DFT results

Task: estimate the DFT (r2SCAN) result for rhombohedral ScTi2VO6 in R-3.
Answer: computed band gap 0.19 eV

Task: estimate the hybrid DFT (HSE06) result for monoclinic NaCaSiTe3 in C2/m.
Answer: computed band gap 2.67 eV

Task: estimate the hybrid DFT (HSE06) result for triclinic Sn2(OH)Cl2F3 in P1.
Answer: computed band gap 4.25 eV

Task: estimate the hybrid DFT (HSE06) result for beta-HgS in F-43m.
Answer: computed band gap 0.39 eV
Experimentally, HgS (F-43m) has an optical gap of 0.54 eV (film, absorption edge from transmission and reflection).

Q: What does hybrid DFT (HSE06) give for wurtzite ZnSe in P63mc?
A: The computed band gap is 2.52 eV.
Experimentally, it has a band gap of 2.8 eV (wurtzite, 300 K, direct).

Q: What does hybrid DFT (HSE06) give for cubic Tl2Ru2O7 in Fd-3m?
A: The computed band gap is 1.09 eV.

Q: What does hybrid DFT (HSE06) give for orthorhombic Rb3AlP2 in Ibam?
A: The computed band gap is 1.29 eV.

Q: What does hybrid DFT (HSE06) give for K2Pd3Se4 in Fmmm?
A: The computed band gap is 1.46 eV.

Task: estimate the hybrid DFT (HSE06) result for tetragonal Ta2MoC3 in I4/mmm.
Answer: computed band gap 0.00 eV

Q: What does DFT (r2SCAN) give for Sc3GeN3 in P4/mmm?
A: The computed band gap is 0.00 eV.

Task: estimate the hybrid DFT (HSE06) result for monoclinic ordered CsGe0.5Si0.5 in C2/c.
Answer: computed band gap 2.04 eV

Task: estimate the hybrid DFT (HSE06) result for triclinic TlCaAl3Si5O16 in P-1.
Answer: computed band gap 5.63 eV

Task: estimate the DD-RSH-CAM with spin-orbit coupling result for tetragonal CaY2Se4 in I-42d.
Answer: computed band gap 2.62 eV

Task: estimate the DFT (r2SCAN) result for orthorhombic Mo3GaB3 in Cmcm.
Answer: computed band gap 0.00 eV

Task: estimate the r2SCANh result for trigonal SrTa2O6 in P-31m.
Answer: computed band gap 5.85 eV
When SrTa2O6 (orthorhombic, Pnma) is measured, the band gap is 4.4 eV.

Task: estimate the hybrid DFT (HSE06) result for orthorhombic Na2B5C2N3 in C222_1.
Answer: computed band gap 1.93 eV

Task: estimate the hybrid DFT (HSE06) result for monoclinic K2BiS2 in P2_1/c.
Answer: computed band gap 2.24 eV

Task: estimate the hybrid DFT (HSE06) result for monoclinic TlLu7Ge4O20 in Pc.
Answer: computed band gap 3.83 eV

Task: estimate the hybrid DFT (HSE06) result for pyrochlore AgSbO3.
Answer: computed band gap 2.11 eV
In experiments on it, the optical gap is 2.3 eV (at room temperature, by spectroscopic ellipsometry, on a polished pressed pellet).

Q: What does hybrid DFT (HSE06) give for MgSc4Al6O16 in C2?
A: The computed band gap is 5.46 eV.

Q: What does r2SCAN+rVV10 give for trigonal GeSb2Br2 in P-3m1?
A: The computed band gap is 0.71 eV.

Task: estimate the HSEsol result for BiCuW2O8 in P2/c.
Answer: computed band gap 2.21 eV
Experiment gives BiCuW2O8 (P1) a band gap of 1.8 eV (powder, UV-visible absorption).

Q: What does hybrid DFT (HSE06) give for YScN2 in R-3m?
A: The computed band gap is 0.94 eV.

Task: estimate the HSE06+D3 result for rhombohedral Mg3Al2O3N2 in R3m.
Answer: computed band gap 5.45 eV